First-principles data

When Ti2HfO6 (space group C222) is calculated with DFT (PBEsol) (remark: without LO-TO splitting), the maximum zone-center phonon frequency (no LO-TO splitting) is 977 cm^-1.
When hedenbergite (FeCaSi2O6) (+2% equibiaxial strain in (100)) is calculated with RPBE, the max. atomic spin moment ms is 3.591 Bohr magnetons.
When SnZrBa2O6 (space group P4/mmm) (+1.5% equibiaxial strain in (100)) is calculated with WC, the mean atomic volume is 14.8 A^3/atom.
We ran PET-OMat-S (machine-learned potential) on ReSnSe4 (space group P2/m) (remark: doubtful: it includes the strain energy of another functional's geometry) and found that its heat of formation is -0.18 eV atom⁻¹.
We ran DFT (r2SCAN) on ordered In0.5Al0.5Sb (space group P-4m2) (8 GPa) and found that its change in cell volume is -11.51 %.
We ran DFT (r2SCAN) on β-Mg3As2 (space group P-3m1) and found that its Hill shear modulus is 26.35 GPa, its polycrystalline Young's modulus (Hill) is 68.74 GPa, its elastic constant C11 is 109.1 GPa, its elastic constant C12 is 50.09 GPa and its elastic constant C13 is 27.61 GPa.
We ran PET-OMat-S (machine-learned potential) on Ti2ZrHf2N5 (space group R3m) (-0.75% equibiaxial strain in (0001)) and found that its strain energy per atom is 1.717 meV/atom and its average of the two in-plane principal stresses (tension taken as positive) is -3.380 GPa.
We ran DFT (PBE) on SnGeBi2Sb2Se8 (space group P2) and found that its average distance from the Se site to the atoms in its nearest-neighbour shell is 2.941 Å.
When ZnCd2Cl6 (space group C2/m) (at the lattice parameters of Mg2ZnCl6) is calculated with PBE+D3(BJ), the calculated electronic band gap is 3.75 eV.
We ran PET-OMat-S (machine-learned potential) on SnMgN2 (space group Ima2) and found that its lowest optical phonon frequency at Γ (imaginary shown as negative) is -202.5 cm^-1.
When 9R-BaMnO3 (space group R-3m) is calculated with DFT (PBEsol) (remark: not the ground state), the calculated electronic band gap is 0.18 eV.
We ran SevenNet-l3i5 (machine-learned potential) on zincblende Si0.5Ge0.5 and found that its empirical-model Hv is 6.019 GPa, its polycrystalline longitudinal elastic wave velocity vl is 5.881 km/s, its transverse sound velocity vt of the polycrystalline aggregate is 3.229 km/s and its Debye temperature from elastic constants is 383.2 K.
When Pd3TeSe5 (space group P3m1) is calculated with DFT (LDA), the electronic density of states near the Fermi level (within about 0.2 eV) is 0.421 states/eV per atom.
When GaBP2 (space group R3m) (-4.5% biaxial strain in the (0001) plane) is calculated with LAK, the mean atomic volume is 15.1 A^3/atom.
We ran DFT (PBEsol) on InGaScAlO6 (space group Cm) (+1.2% biaxial strain in the (001) plane) and found that its CBM effective mass is 0.33 m₀.
We ran GW (G0W0@LDA) on zincblende CdTe (under uniaxial strain of -4.5% in the [111] direction) (remark: doubtful: a single step from semilocal orbitals may not be sound here) and found that its calculated electronic band gap is 0.79 eV. In experiments on unstrained CdTe (cubic, F-43m), the band gap is 1.44 eV (direct).
We ran DFT (r2SCAN) on Ag2I3 (space group R-3c) (4.5 GPa) and found that its a-axis length is 7.110 Å, its lattice constant c is 19.81 Å, its theoretical density is 6.850 g cm⁻³, its mean distance to the closest neighbouring atom is 2.890 Å, its shortest Ag–X distance (X in the first shell) is 2.890 Å and its maximum first-shell bond length around silver is 2.908 Å.
When Nb3Cu2S6Te (space group Amm2) is calculated with DFT (PBEsol), the electronic density of states near the Fermi level (within about 0.4 eV) is 0.433 states/eV per atom.
When InB7N8 (space group Cmm2) is calculated with rev-vdW-DF2, the maximum first-shell bond length around boron is 1.540 Å.
We ran DFT (PBE) on MnRuAs (space group P-62m) (at 6 GPa) and found that its electronic density of states near the Fermi level (within about 0.2 eV) is 0.530 states/eV per atom, its DOS spin polarization near EF is -24.94 % and its max. atomic spin moment ms is 3.450 Bohr magnetons.
When VZrHf2N4 (space group Pmm2) (at the lattice parameters of Hf2ZrTiN4) is calculated with DFT (r2SCAN), the electronic density of states near the Fermi level (within about 0.2 eV) is 0.447 states/eV per atom.
We ran DFT (PBE) on TaVO5 (space group I4mm) (on the lattice of TaNbO5) and found that its mean distance to the closest neighbouring atom is 1.880 Å and its average nearest-neighbor distance at the 5-coordinate V site is 1.872 Å.
When Cr4InAuS8 (space group F-43m) (ferromagnetic order) is calculated with DFT (LDA) (remark: doubtful: it includes the strain energy of another functional's geometry), the heat of formation is -0.73 eV atom⁻¹.
When cubic perovskite HfPbO3 is calculated with DFT (PBE), the mean atomic volume is 14.4 A^3/atom. Measurements on HfPbO3 (Pbam) find a volume of 14.12 Å³/atom (diffraction).
We ran DFT (PBEsol) on ScInN2 (space group Pmn21) (+1.6% uniaxial strain along [001]) (remark: without LO-TO splitting) and found that its maximum zone-center phonon frequency (no LO-TO splitting) is 619 cm^-1.
When Ge5Si (space group P3m1) (1 GPa) is calculated with DFT (PBEsol), the lowest optical phonon frequency at Γ (imaginary shown as negative) is 54.07 cm^-1.
When V3Si4As2 (space group C222) is calculated with PET-OMat-S (machine-learned potential), the heat of formation is -0.30 eV atom⁻¹.
We ran DFT (PBE) on Cs3RbBrICl2 (space group P4/mmm) and found that its heat of formation is -1.84 eV atom⁻¹.
When C15 Al2Ca (space group Fd-3m) is calculated with DFT (PBEsol), the mean atomic volume is 20.9 A^3/atom. When it is measured, the volume is 21.49 Å³/atom (diffraction).
When FeNi2Cs5O6 (space group I-42d) is calculated with DFT (r2SCAN), the magnetic moment per atom is 0.07 Bohr magnetons per atom.
We ran DFT (PBEsol) on TiTaSi4 (space group Amm2) (+0.5% uniaxial strain along [010]) and found that its mean atomic volume is 14.3 A^3/atom.
When SnNbPb2O6 (space group Pmm2) is calculated with MACE-MPA-0 (machine-learned potential), the heat of formation is -1.84 eV atom⁻¹.